Relaxed structures from a DFT study of interstitial C in In2O3 (Ia-3)

They can include metastable forms and reference structures, such as a clean host or a free molecule. Learned potentials proposed many of the starting structures, and made any amorphous part.

A periodic cell (CIn32O48, charge +2), relaxed in r2SCAN with forces of up to 0.52 eV/Å left:
81
Lattice="0 0 -10.1568 0 10.1568 0 10.1568 0 0" pbc="T T T"
In 2.595 2.853 -10.145
In 10.14 5.095 -10.119
In 7.589 7.268 -10.118
In 2.588 7.95 -10.146
In 0.011 10.07 -10.144
In 5.121 10.109 -10.135
O 1.414 6.445 -9.253
O 3.672 1.309 -9.202
O 6.512 3.722 -9.214
O 8.732 8.79 -9.181
O 9.193 1.396 -8.876
O 3.775 4.082 -8.755
O 6.032 6.472 -8.814
O 4.129 8.701 -8.806
O 6.439 0.938 -8.729
O 1.039 3.694 -8.67
O 8.819 6.017 -8.696
O 1.352 9.187 -8.703
In 5.112 2.512 -8.017
In 0.006 7.61 -8.018
In 2.335 5.233 -7.786
In 7.246 5.059 -7.64
In 2.915 10.125 -7.638
In 7.946 10.098 -7.639
In 10.093 2.487 -7.363
In 5.101 7.597 -7.272
O 1.42 1.09 -6.456
O 4.262 1.315 -6.487
O 6.001 3.655 -6.453
O 8.815 4.076 -6.456
O 3.765 6.024 -6.481
O 1.064 6.48 -6.509
O 6.432 9.157 -6.498
O 9.191 8.626 -6.43
O 8.781 1.297 -6.056
O 6.544 6.393 -6.044
O 3.642 8.792 -6.044
O 1.025 3.529 -5.263
In 9.944 5.449 -5.264
In 2.86 2.149 -5.214
In 7.475 2.762 -5.214
In 0.03 10.031 -5.197
In 5.137 5.098 -5.051
In 2.571 7.27 -5.052
In 7.583 7.97 -5.066
In 5.088 10.06 -5.055
C 0.387 2.938 -4.32
O 3.698 3.728 -4.156
O 6.468 1.287 -4.11
O 1.449 8.9 -4.087
O 8.628 6.415 -4.008
O 0.832 1.815 -3.829
O 9.476 3.458 -3.806
O 3.684 0.951 -3.659
O 6.571 4.036 -3.681
O 1.262 6.064 -3.712
O 4.099 6.468 -3.721
O 6.049 8.689 -3.715
O 8.852 9.2 -3.684
In 5.106 2.52 -2.859
In 10.143 7.635 -2.828
In 2.835 5.071 -2.551
In 2.307 10.048 -2.473
In 7.278 10.113 -2.538
In 7.881 5.14 -2.449
In 5.078 7.582 -2.18
In 10.127 2.477 -1.796
O 8.814 0.903 -1.39
O 4.091 3.642 -1.382
O 1.319 4.08 -1.355
O 6.374 6.048 -1.394
O 3.806 9.143 -1.394
O 6.049 1.384 -1.347
O 9.17 6.502 -1.303
O 1.011 8.701 -1.324
O 1.493 1.263 -1.001
O 8.669 3.755 -0.986
O 3.625 6.381 -0.975
O 6.529 8.792 -0.97
In 7.564 2.154 0.001
In 5.07 5.059 -0.023
